Calculated properties

Calculations on LiZrP8 (P-1, No. 2) with GGA-PBEsol yield a crystal density of 3.07 g cm⁻³ and a total density of states (TDOS) at E_F of 0.17 per eV per atom. Calculations on NaAgF4 (C2/m, No. 12) with r²SCAN yield a magnetic moment of 0.00 μB per atom. Calculations on Zr2Rh (P6222) (temperature: 300) with PET-OMAD, anharmonic (SCPH), on a structure that the potential relaxed and DFT didn't yield a static frequency of the softest supercell mode at room temperature from SCPH with an MLIP of 19 cm⁻¹, a lowest static phonon frequency among unit-cell-doubling modes at room temperature from SCPH using a machine-learning interatomic potential of 19 cm⁻¹, an anharmonicity measure σ including zero-point motion at room temperature from SCPH with a machine-learned potential of 0.23, a vibrational contribution to the free energy at room temperature by SCPH with a machine-learned force field (MLFF) of -46.4 meV/atom, a temperature above which the structure is dynamically stable by SCPH with a machine-learning interatomic potential of 0.0 K and a lattice anharmonicity σ at room temperature (SCPH with a machine-learned force field, zero-point effects omitted) of 0.23. With r²SCAN, we obtain for NaCu3Te2 (R-3m, No. 166) a magnetic moment of 0.00 μB per atom. With r2SCAN, with polar phonons by Feynman's polaron, we obtain for BeGa2O4 (Fd-3m, No. 227) a phonon-renormalised electron mass (Fröhlich polaron) of 0.451 m₀. With r²SCAN, we obtain for KLiGa2As2 (P-6m2) a V/N of 22.2 A^3/atom. With r2SCAN, of the electrons alone, at long wavelengths, we obtain for Cs2P3 (Fmmm, No. 69) a refractive index anisotropy (Δn) of 0.222 and a RI of 2.128. With r²SCAN, we obtain for YB3O6 (Pca21, No. 29) a high-frequency dielectric constant of 3.39. With r²SCAN, we obtain for Hg8Nb8O25Se3 (P-4, No. 81) a calculated band gap E_g of 1.53 eV. Calculations on HfZr2S (P-6m2) with PET-OMAD yield a thermal pressure coefficient at room temperature from a machine-learning potential of 2.10 MPa/K. Calculations on CsRbCoH5 (Amm2, No. 38) with r²SCAN yield a calculated smallest direct gap of 1.55 eV. When NaBePO4 (beryllonite, P21/c) is measured, the density is 2.81 g/cm³ (measured specific gravity). Calculations on NaBePO4 (R3c) with r2SCAN+rVV10 yield a crystal density of 2.09 g cm⁻³ and an atomization energy per atom of 5.47 eV atom⁻¹. With r²SCAN, we obtain for BaSbS3 (P21/c, No. 14) (gap: G0W0, wavelength: 589, thickness: 500) a calculated Kane energy parameter of the lowest vertical band-to-band transition of 0.24 eV. Measurements on LiGaTe2 (I-42d) find a band gap of 2.41 eV. With DD-r2SCANH with spin-orbit coupling, we obtain for chalcopyrite LiGaTe2 a calculated band gap E_g of 2.56 eV. With HSE, we obtain for CsBrCl4 (I4/mcm, No. 140) a calculated band gap E_g of 3.36 eV. Experiment gives CaCl2 (Pnnm) a static permittivity of 10.5 (deformed rutile). With r2SCAN+rVV10, we obtain for orthorhombic CaCl2 (Pnnm, No. 58) a static dielectric constant ε_0 of 6.5. Calculations on brannerite-type MgV2O6 (C2/m, No. 12) with HSE yield a calculated band gap E_g of 4.16 eV. With r²SCAN, we obtain for elpasolite Cs2KLuF6 a magnetic moment of 0.00 μB per atom. With r2SCAN+rVV10, we obtain for NaZr2Pt3Sb3 (Imm2, No. 44) a magnetic moment of 0.00 μB per atom. With r2SCAN+rVV10, we obtain for RhHg2 (P4/mmm) a crystal density of 13.33 g cm⁻³, a formation energy with respect to competing phases of 0 meV/atom, an atomization energy per atom of 2.46 eV atom⁻¹ and a total density of states (TDOS) at E_F of 0.29 per eV per atom. Calculations on ThSi2-type BaGe2 (I41/amd, No. 141) with GGA-PBEsol yield a ρ_max/ρ_min over crystal directions of 1.77, a minimum eigenvalue of the electron-phonon resistivity tensor ρ_e-ph at room temperature of 92.19 μΩ·cm, a ρ(300 K) for 8 nm × 8 nm wire of 115.0 μΩ·cm, a τ_Drude(300 K) of 5.9 fs, a Drude plasma frequency ω_p from PBEsol of 2.78 eV and a Ziman resistivity ρ_e-ph at T = 77 K of 22.46 μΩ·cm. Calculations on Bi2O3 (Iba2, No. 45) with r2SCAN+rVV10 yield a magnetic moment of 0.00 μB per atom. Calculations on ordered As2Te1.5S1.5 (P21, No. 4) with an optimally tuned hybrid with spin-orbit coupling yield a calculated band gap E_g of 1.84 eV. With r2SCAN+rVV10, we obtain for CaLu2Te2Br4 (C2/m) a crystal density of 5.38 g cm⁻³, a formation energy with respect to competing phases of 28 meV/atom and an atomization energy per atom of 4.40 eV atom⁻¹.